Simulation summary

Ni2CrTiO6 (R3), transition: Curie by r2SCAN fit to orders → θ$_{CW}$ (fit to energies of magnetic configurations) -279 K
monoclinic Ni$_{2}$Mn$_{3}$F$_{10}$ (#12), transition: Curie by r2SCAN+U fit to orders → θ$_{CW}$ (fit to energies of magnetic configurations) -98 K, magnon bandwidth from energy mapping 37 meV, spin-wave stiffness constant from a fit to the energies of magnetic configurations 54 meV Å²
Mn7S2Cl10 (P2/m), transition: Curie by r2SCAN+U+rVV10 fit to orders → θ$_{CW}$ (fit to energies of magnetic configurations) -76 K, magnon bandwidth from energy mapping 25 meV
tetragonal LiTl$_{2}$FeCl$_{6}$ (#127), transition: Néel by r2SCAN+U+rVV10 fit to orders → θ$_{CW}$ (fit to energies of magnetic configurations) -584 K, magnon bandwidth from energy mapping 58 meV, magnon velocity from energy mapping 29.7 km s⁻¹
triclinic LiNiMn$_{2}$F$_{7}$ (#2), transition: Curie by r2SCAN+U fit to orders → θ$_{CW}$ (fit to energies of magnetic configurations) -51 K
FrFeF3 (C2/c), transition: Curie by r2SCAN+U fit to orders → θ$_{CW}$ (fit to energies of magnetic configurations) 58 K
tetragonal RbCoO$_{2}$ (#122), transition: Néel by r2SCAN+rVV10 fit to orders → θ$_{CW}$ (fit to energies of magnetic configurations) -1331 K, magnon bandwidth from energy mapping 167 meV, magnon velocity from energy mapping 52.9 km s⁻¹
trigonal VReCl$_{6}$ (#149) by r2SCAN+U fit to orders → θ$_{CW}$ (fit to energies of magnetic configurations) -264 K, mean-field Néel temperature T_N from energy mapping 231 K
monoclinic FeOF (#8), transition: Curie by r2SCAN+U fit to orders → θ$_{CW}$ (fit to energies of magnetic configurations) -1145 K, magnon bandwidth from energy mapping 100 meV
tetragonal VF$_{2}$ (#136) by r2SCAN+U+rVV10 fit to orders → θ$_{CW}$ (fit to energies of magnetic configurations) -21 K; vs experiment: Curie-Weiss temperature -80 K (tetragonal)
rhombohedral Co$_{3}$V$_{2}$O$_{8}$ (#166), transition: Curie by r2SCAN+U fit to orders → θ$_{CW}$ (fit to energies of magnetic configurations) 27 K, magnon bandwidth from energy mapping 9 meV, spin-wave stiffness constant from a fit to the energies of magnetic configurations 4 meV Å²; vs experiment: Co3V2O8 (kagomé staircase, Cmce): Curie-Weiss temperature 14 K
orthorhombic Ni$_{2}$PtO$_{4}$ (#65), transition: Néel by r2SCAN+U fit to orders → θ$_{CW}$ (fit to energies of magnetic configurations) -342 K, magnon bandwidth from energy mapping 91 meV, magnon velocity from energy mapping 32.9 km s⁻¹
monoclinic TlReOCl$_{5}$ (#9), transition: Néel by r2SCAN+rVV10 fit to orders → θ$_{CW}$ (fit to energies of magnetic configurations) -33 K
Rb2NiMnCl6 (P4/mmm), transition: Néel by r2SCAN+U+rVV10 fit to orders → θ$_{CW}$ (fit to energies of magnetic configurations) -265 K, magnon bandwidth from energy mapping 107 meV, magnon velocity from energy mapping 13.3 km s⁻¹
cubic Mg$_{3}$NiO$_{4}$ (#221), transition: Néel by r2SCAN+U+rVV10 fit to orders → θ$_{CW}$ (fit to energies of magnetic configurations) -584 K, magnon bandwidth from energy mapping 129 meV, magnon velocity from energy mapping 47.1 km s⁻¹
tetragonal CoF$_{2}$ (#136), transition: Néel by r2SCAN+U fit to orders → θ$_{CW}$ (fit to energies of magnetic configurations) -55 K, magnon bandwidth from energy mapping 8 meV, magnon velocity from energy mapping 2.6 km s⁻¹; vs experiment: Curie-Weiss temperature -50 K (tetragonal)
tetragonal KSr$_{2}$GdTe$_{4}$ (#139), transition: Néel by r2SCAN+rVV10 fit to orders → θ$_{CW}$ (fit to energies of magnetic configurations) -21 K, magnon bandwidth from energy mapping 2 meV, magnon velocity from energy mapping 1.1 km s⁻¹
O3-type KCrO$_{2}$, transition: Néel by r2SCAN+U fit to orders → θ$_{CW}$ (fit to energies of magnetic configurations) -19 K; vs experiment: Curie-Weiss temperature -220 K (from the magnetic susceptibility)
thiospinel MgCr$_{2}$S$_{4}$, transition: Curie by r2SCAN fit to orders → θ$_{CW}$ (fit to energies of magnetic configurations) 192 K, magnon bandwidth from energy mapping 53 meV, spin-wave stiffness constant from a fit to the energies of magnetic configurations 30 meV Å²
tetragonal Li$_{3}$Mn$_{2}$SnAs (#99), transition: Néel by r2SCAN fit to orders → θ$_{CW}$ (fit to energies of magnetic configurations) -1161 K
monoclinic KCr$_{3}$S$_{5}$ (#12), transition: Curie by r2SCAN fit to orders → θ$_{CW}$ (fit to energies of magnetic configurations) -34 K
Mg2MnO3 (P-3m1), transition: Néel by r2SCAN+U fit to orders → θ$_{CW}$ (fit to energies of magnetic configurations) -274 K
monoclinic FeThI$_{5}$Br (#9), transition: Néel by r2SCAN+U fit to orders → θ$_{CW}$ (fit to energies of magnetic configurations) -2 K
rhombohedral NiMo$_{2}$O$_{7}$ (#148), transition: Curie by r2SCAN+U fit to orders → θ$_{CW}$ (fit to energies of magnetic configurations) 12 K